Computed values

(010) orthorhombic Rh2Mo surface (Cmcm, #63)
functional: r2SCAN meta-GGA
WF: 4.68 eV

tetragonal Bi2Ca4O (I4/mmm, #139)
functional: G0W0 with spin-orbit coupling
calculated VBM–CBM gap: 1.49 eV

cubic ScY3O (Pm-3m, #221)
functional: r2SCAN meta-GGA
elongation of the equilibrium morphology: 1
Wulff shape flatness: 1
weighted surface energy γ̄ (Wulff shape): 1.052 J/m2
formation energy ΔE_f for a 5 nm crystallite: -1.000 eV/atom
equilibrium morphology sphericity: 0.96

(10-14) rhombohedral Pd6Ca2Sb surface (R-3m, #166)
functional: r2SCAN meta-GGA
WF: 4.16 eV

orthorhombic Cu2SiSe2S (Cmc2_1, #36)
functional: HSE06 hybrid DFT
calculated VBM–CBM gap: 1.90 eV

hexagonal MoMgN2 (P6_3/mmc, #194), bands: hse06, direction: fastest, kelvin: 300, field: 100, length: 50
functional: ensemble Monte Carlo (on r2SCAN's valleys corrected by HSE06)
remark: with couplings borrowed from higher states
electron drift velocity under an applied field of 100 kV/cm: 1.11 10⁷ cm/s
mean electron energy ⟨E⟩ (F = 100 kV/cm): 0.068 eV
electron v_avg from x = 0 to 50 nm under an applied field of 100 kV/cm: 1.07 10⁷ cm/s
longitudinal electron mobility (∥ E, Monte Carlo): 280 cm²/Vs

Ti2ZnN (R-3m)
functional: r2SCAN meta-GGA
modulus of rigidity (G): 89 GPa
Young's modulus of elasticity: 223 GPa

PbSb2O6 (P-31m)
functional: HSE06 hybrid DFT
calculated lowest direct bandgap: 3.75 eV

(001) tetragonal Al3Ni4Li surface (P4/mmm, #123), no spin
functional: r2SCAN meta-GGA
surface energy γ: 1.24 J/m2

monoclinic WNbTa3 (C2/m, #12)
functional: r2SCAN meta-GGA
formation enthalpy: -0.04 eV/atom

orthorhombic GaY2Si (Amm2, #38), temperature: 1200
functional: PET-OMat, by classical dynamics at 300 K
linear thermal expansion coefficient at room temperature from molecular dynamics with a universal interatomic potential: 11.8 ×10⁻⁶ K⁻¹

orthorhombic Mo7Nb8HfO32 (Fmm2, #42)
functional: r2SCAN+U
maximum local moment m_max: 1.72 μB
magnetization: 0.07 T
unsigned degree of spin polarisation at E_F: 11 %
lowest energy among non-FM spin configurations, referenced to FM: -53 meV per magnetic atom

hexagonal GaIrTh (P-62m, #189)
functional: DFT (PBEsol)
weighted surface energy γ̄ (Wulff shape): 1.52 J/m2
surface area fraction of the dominant form on the equilibrium crystal shape: 46.1 %
Wulff shape flatness: 1
elongation of the equilibrium morphology: 1.06
equilibrium morphology sphericity: 0.96
formation energy ΔE_f for a 5 nm crystallite: -0.658 eV/atom

tetragonal PtCo15Mg16Ge16 (I-42m, #121)
functional: r2SCAN meta-GGA
modulus of rigidity (G): 52 GPa
Young's modulus of elasticity: 131 GPa

wurtzstannite CZTS
functional: r2SCAN meta-GGA
bulk modulus K: 76 GPa
experimental value: Cu2ZnSnS4 (ordered kesterite, I-4): bulk modulus 74 GPa (300 K, high-pressure powder XRD)

triclinic Zr3CoBa2F20 (P1, #1)
functional: r2SCAN meta-GGA
remark: the magnetic order is undecided
maximum local moment m_max: 3.26 μB
magnetization: 0.15 T
lowest energy among non-FM spin configurations, referenced to FM: 0.0 meV per magnetic atom

monoclinic ReCd15O8Te8 (C2, #5)
functional: r2SCAN meta-GGA
theoretical density: 6.58 g/cm^3
signed distance to the hull of all other phases (positive above): 232 meV/atom
cohesive energy E_c: 2.69 eV/atom
density of states at the Fermi level: 0.09 per eV per atom

tetragonal IrNi3Y2Ge4 (P4mm, #99)
functional: r2SCAN meta-GGA
theoretical density: 8.48 g/cm^3
signed distance to the hull of all other phases (positive above): 51 meV/atom
cohesive energy E_c: 5.20 eV/atom
density of states at the Fermi level: 0.52 per eV per atom

(001) tetragonal V5Cs2O13 surface (I4mm, #107)
functional: r2SCAN+U
remark: may be polar
surface energy γ: 0.36 J/m2

triclinic Zr8ScBi15O40 (P1, #1)
functional: r2SCAN, without spin-orbit coupling, over all directions
electron effective mass: 0.57 m_0

(1-10) triclinic Sc16PdBi15S48 surface (P1, #1)
functional: r2SCAN meta-GGA
remark: may be polar
surface energy γ: 0.39 J/m2

triclinic SnZnCu2TeSe3 (P1, #1)
functional: HSE06+D3
calculated lowest direct bandgap: 0.95 eV
calculated band gap with SOC: 0.82 eV
theoretical density: 5.95 g/cm^3
signed distance to the hull of all other phases (positive above): 15 meV/atom

hexagonal GaFe3Ta2 (P6_3/mmc, #194)
functional: r2SCAN meta-GGA
mean atomic volume: 13.6 A^3/atom

tetragonal VNbO5 (P4/nmm, #129), neutral vanadium vacancy (Vac(V))
functional: r2SCAN meta-GGA
vacancy-induced change in total magnetic moment: 1 μB

cubic PdNbTi2 (Fm-3m, #225)
functional: r2SCAN meta-GGA
bulk modulus K: 156 GPa

tetragonal CoTbC (P4_2/mmc, #131)
functional: r2SCAN meta-GGA
remark: 4f moments left out
maximum local moment m_max: 1.35 μB
magnetization: 0.00 T
unsigned degree of spin polarisation at E_F: 0.00 %
lowest energy among non-FM spin configurations, referenced to FM: -69 meV per magnetic atom

triclinic KCa7O16 (P1, #1)
functional: r2SCAN0
calculated lowest direct bandgap: 2.73 eV
theoretical density: 3.14 g/cm^3
signed distance to the hull of all other phases (positive above): 72 meV/atom

tetragonal MgAg2SiSe4 (I-42m, #121)
functional: HSE06 with spin-orbit coupling where it matters, at 300 K
hole density-of-states effective mass (HSE06): 1.96 m_0

orthorhombic ordered Hg0.75Cd0.25Se (Pmn2_1, #31), interstitial aluminum atom (Al(i))
functional: the study of a defect (r2SCAN, against HSE06's band edges)
defect formation energy at mid-gap under the most favorable growth conditions: -0.25 eV
interstitial formation energy at mid-gap (elemental reference): -2.11 eV

monoclinic SnZr3O7 (P2_1/m, #11)
functional: r2SCAN meta-GGA
mean atomic volume: 14.7 A^3/atom

(01-12) rhombohedral Rb6OBr4 surface (R-3c, #167)
functional: r2SCAN+rVV10
surface energy γ: 0.30 J/m2

monoclinic Al2Si2O7 (C2/c, #15)
functional: r2SCAN meta-GGA
self-trapping energy E_ST for electrons: 0.02 eV
self-trapped electron level depth: 3.08 eV